{"formula": "Mn3Ge", "sg": "Pm-3m", "case": "fixed Ni3Ge cell", "xc": "DFT-PBEsol", "density of states within about 0.2 eV of the Fermi level [states/eV per atom]": 1.016, "spin polarisation near the Fermi level [%]": 66.88, "largest spin moment on one atom [μB]": 1.597, "measured": "unstrained Mn3Ge (D0_19, P63/mmc): ordered moment 2.4 μB (for Mn, 77 K, composition Mn3.4Ge)"}
{"formula": "Sn2SeTe", "sg": "Cm", "case": "-0.75% axial strain in the [001] direction", "xc": "rSCAN", "energy relative to the unstrained cell [meV/atom]": 0.292, "uniaxial stress, positive in tension [GPa]": -0.343}
{"formula": "BaS (barium sulfide)", "sg": "P63/mmc", "case": "initially NiAs-type", "xc": "DFT-PBEsol", "volume [Å³ per atom]": 32.0, "measured": "BaS (Fm-3m): volume 32.58 Å³/atom (diffraction)"}
{"formula": "ε-indium(III) sulfide", "xc": "HSE06@PBE", "calculated band gap [eV]": 1.46, "measured": "In2S3 (beta, tetragonal, I41/amd): band gap 2.0 eV (single crystal, optical absorption)"}
{"formula": "MoSSe", "sg": "P-6m2", "case": "(0001) biaxial strain, ε = -2.25%", "xc": "PBE+D3(BJ)", "energy relative to the unstrained cell [meV/atom]": 15.88, "mean in-plane stress, positive in tension [GPa]": -6.148}
{"formula": "cubic double perovskite strontium nickel molybdate", "xc": "DFT-PBEsol", "lattice constant a [Å]": 7.814, "density [g/cm³]": 5.930, "mean distance to the nearest neighbour [Å]": 2.089, "shortest distance from Ni to its first shell of neighbours [Å]": 1.996, "longest distance from Ni to its first shell of neighbours [Å]": 1.996}
{"formula": "rock-salt germanium selenide", "sg": "Fm-3m", "xc": "SCAN", "remark": "doubtful: it includes the strain energy of another functional's geometry", "formation energy [eV per atom]": -0.17, "measured": "GeSe (Pnma): formation enthalpy -50.3 kJ/mol (298.15 K)"}
{"formula": "Cd2SeTe", "sg": "P-4m2", "xc": "r²SCAN+rVV10+SOC", "calculated smallest direct gap [eV]": 0.702}
{"formula": "TlGaPAs", "sg": "R3m", "xc": "rSCAN", "remark": "doubtful: it includes the strain energy of another functional's geometry", "formation energy [eV per atom]": -0.10}
{"formula": "defect chalcopyrite cadmium gallium selenide", "sg": "I-4", "case": "(001) biaxial strain, ε = +4.5%", "xc": "PET-OMAD-S (machine-learned potential)", "volume [Å³ per atom]": 26.1, "measured": "unstrained CdGa2Se4 (I-4): volume 25.28 Å³/atom (diffraction)"}
{"formula": "SbPbS2", "sg": "P63/mmc", "xc": "DFT (r2SCAN)", "volume [Å³ per atom]": 27.4}
{"formula": "zinc-blende SiGe", "case": "(001) biaxial strain, ε = -2.25%", "xc": "Tersoff (force field)", "remark": "without LO-TO splitting", "highest zone-center phonon [cm⁻¹]": 467, "measured": "Si0.5Ge0.5 (diamond-type random alloy, Fd-3m): highest zone-centre phonon 490 cm⁻¹ (film, 300 K, Raman scattering)"}
{"formula": "C1b MnPtSn", "xc": "DFT (r2SCAN)", "volume [Å³ per atom]": 19.9, "measured": "volume 20.48 Å³/atom (diffraction)"}
{"formula": "Ba3In2O3S3", "sg": "Imm2", "xc": "PBE+D3", "electron effective mass [electron masses]": 0.42}
{"formula": "TiGeO4", "sg": "Cmmm", "case": "(010) biaxial strain, ε = +1%", "xc": "HSEsol", "calculated band gap [eV]": 2.73}
{"formula": "HfMoN2", "sg": "P-6m2", "xc": "LDA (VWN)", "density of states within about 0.2 eV of the Fermi level [states/eV per atom]": 0.278, "mean Fermi velocity [10⁵ m/s]": 2.397}
{"formula": "Al2Mn", "sg": "Fm-3m", "xc": "DFT-PBEsol", "elastic constant C12 [GPa]": 65.60, "elastic constant C44 [GPa]": 33.77, "largest spin moment on one atom [μB]": 2.647, "Poisson's ratio (Hill average)": 0.337, "longitudinal speed of sound in a polycrystal [km/s]": 5.829, "transverse speed of sound in a polycrystal [km/s]": 2.888}
{"formula": "Y3Si2Br", "sg": "P-3m1", "xc": "DFT (r2SCAN)", "density of states within about 0.2 eV of the Fermi level [states/eV per atom]": 0.256}
{"formula": "Na6MnCl8", "sg": "Fm-3m", "case": "+3% axial strain in the [110] direction", "xc": "r²SCAN+rVV10", "largest spin moment on one atom [μB]": 4.441}
{"formula": "CdHgTe2", "sg": "P3m1", "xc": "RPBE", "calculated band gap [eV]": 0.00}
{"formula": "Mg4PTe2Br", "sg": "Pmm2", "xc": "DFT-PBEsol", "hole mass (harmonic mean over directions) [m_e]": 0.696}
{"formula": "copper(I) bromide-IV", "xc": "PET-MAD-S 1.6+D3(BJ) (machine-learned potential)", "remark": "without LO-TO splitting", "highest zone-center phonon [cm⁻¹]": 171, "measured": "CuBr (F-43m): highest zone-centre phonon 138 cm⁻¹ (single crystal, 80 K, Raman)"}
{"formula": "HgSiO3", "sg": "C2/m", "case": "at 2 GPa", "xc": "DFT-PBE", "longest distance from Si to its first shell of neighbours [Å]": 1.878, "change in volume [%]": -2.418}
{"formula": "Co7Fe3", "sg": "P3m1", "xc": "DFT-PBE", "density [g/cm³]": 8.670, "mean distance to the nearest neighbour [Å]": 2.474, "lattice constant a [Å]": 2.492, "lattice constant c [Å]": 20.66, "mean distance from the Fe site to its 12 nearest neighbours [Å]": 2.522}